DFT (r2SCAN) gives a Li₁₅TlTa₁₆O₄₈(001) slab (space group P-1) (remark: may be polar) a specific surface energy of 0.65 J/m².
HSE06+D3 predicts that CuGa₂AsSe₂ (space group I-4m2) has an enthalpy of formation of -0.52 eV per atom.
DD-RSH-CAM with spin-orbit coupling gives ZnAlBS₄ (space group I-4) a calculated DD-RSH-CAM Eg(min. direct) − Eg(fundamental) of 0.04 eV.
DFT (r2SCAN) predicts that a dilute Cl impurity in Ti₂SiN (space group P6₃/mmc) has a solution energy of Cl on the N site of 2.16 eV, an E_sol(Cl_N) at the solubility limit of 4.34 eV and a volume change per Cl atom substituting for N of 11.2 Å^3.
r²SCAN+rVV10 predicts that cubic niobium-three-tin has a crystallographic density Dx of 8.92 g cm⁻³, an energy relative to competing phases of -71 meV/atom, a crystal binding energy relative to isolated atoms of 6.20 eV per atom and an electronic DOS g(EF) of 1.37 per eV per atom. As measured, it has a density of 8.92 g/cm³ (Cr3Si type, from X-ray cell, X-ray density).
hybrid DFT (HSE06) gives LiMnO2 (space group Pmmn) a net magnetic moment μ of 0.00 Bohr magnetons per atom.
DFT (r2SCAN) gives ThNi5Si3 (space group Pnma) a shear modulus of 73 GPa and a Young modulus of 192 GPa.
r²SCAN+U+rVV10 gives a β-copper divanadate(11-1) slab a specific surface energy of 0.73 J/m².
DFT (r2SCAN) gives a Hf₃Re(001) slab (space group Immm) a specific surface energy of 2.40 J/m².
r²SCANh predicts that BiGa₃₁O₄₈ (space group P1) has a calculated bandgap of 2.70 eV.
DFT (r2SCAN) predicts that a Cs₃AuSn₄(010) slab (space group Pmmn) has a specific surface energy of 0.18 J/m².
hybrid DFT (HSE06) predicts that half-Heusler TiPtGe (space group F-43m) has a calculated minimum vertical gap between the valence and conduction bands of 2.55 eV and a calculated band gap with SOC of 1.52 eV.
DFT (r2SCAN) gives Zn₅SeS₄ (space group I-4m2) an average volume per atom of 20.2 Å³ per atom.
DFT (r2SCAN) predicts that a SrNi₃Ge₂(10-13) slab (space group P6₃/mmc) (without spin polarization) has a specific surface energy of 1.30 J/m².
r²SCAN+rVV10 gives Pd15P2 (space group R-3) a B0 of 174 GPa.
r²SCAN+U predicts that BiMn₁₆Si₁₅O₄₈ (space group P1) has an average volume per atom of 11.8 Å³ per atom.
RPBE predicts that MgPtIn (space group Pnma) (remark: −0.29 eV and −0.34 eV on other faces) has a hydrogen adsorption energy calculated with the RPBE functional of 0.04 eV.
DFT (r2SCAN) gives Pt₅Be₃ (space group P4/mmm) a shear modulus of 88 GPa and a Young modulus of 236 GPa.
an optimally tuned hybrid (PBE-based, with a spin-orbit correction) predicts that AlSiTe (space group R-3m) has a calculated energy difference ΔEg between the smallest direct and fundamental band gaps using the optimally tuned (OT) hybrid of 0.26 eV.
DFT (r2SCAN) predicts that a LiRh₂Sb(110) slab (space group Fm-3m) has a r²SCAN adsorption energy of C of 1.818 eV, a CH₃ adsorption energy (r2SCAN) of 0.47 eV and an atomic carbon adsorption energy minus CH₃ adsorption energy from the r²SCAN meta-GGA of 1.35 eV.
r²SCAN+rVV10 predicts that a Mg₃Pd₂Ga₉(100) slab (space group Immm) has a WF of 4.36 eV.
DFT (r2SCAN) gives Rh₂SnSb (space group Pmc2₁) a net magnetic moment μ of 0.00 Bohr magnetons per atom.
B3LYP gives SrMg₇Hg₈O₁₆ (space group C2/m) an average volume per atom of 14.6 Å³ per atom.
optB88-vdW gives Cr₅Se₈ (space group C2/m) an average volume per atom of 19.8 Å³ per atom.
r²SCAN+rVV10 predicts that Tb₄InSe₃ (space group I4/mmm) has an average volume per atom of 25.2 Å³ per atom.
DFT (r2SCAN) predicts that ScAl3N4 (space group Amm2) has a net magnetic moment μ of 0.00 Bohr magnetons per atom.
DFT (r2SCAN) predicts that a neutral O vacancy in GaGeO3 (space group P-31m) has a change in total supercell magnetisation on introducing a vacancy of 0.00 Bohr magnetons.
r²SCAN+D4 gives Bi7CdGe8Te20 (space group P3m1) a net magnetic moment μ of 0.00 Bohr magnetons per atom.
DFT (r2SCAN) predicts that NaGeN (space group P63mc) has an average volume per atom of 14.1 Å³ per atom.
DD-r²SCANH with spin-orbit coupling predicts that cadmium(II) telluride (CdTe) has a calculated bandgap of 1.57 eV. Measurements on CdTe (F-43m) find a band gap of 1.45 eV (298 K).
DFT (r2SCAN) predicts that Ba₂ZnReO₆ (space group Fm-3m) has a maximum atomic magnetic moment μ_max of 0.45 Bohr magnetons, a μ_0M_s of 0.09 T and an energy by which FM order is favored over the best competing order of 13 meV per magnetic atom. As measured, it has a saturation moment per atom of 0.024 μB (powder, 2 K, SQUID magnetometry).
HSEsol predicts that In₁₅BTe₈S₁₆ (space group Cm) has a net magnetic moment μ of 0.00 Bohr magnetons per atom.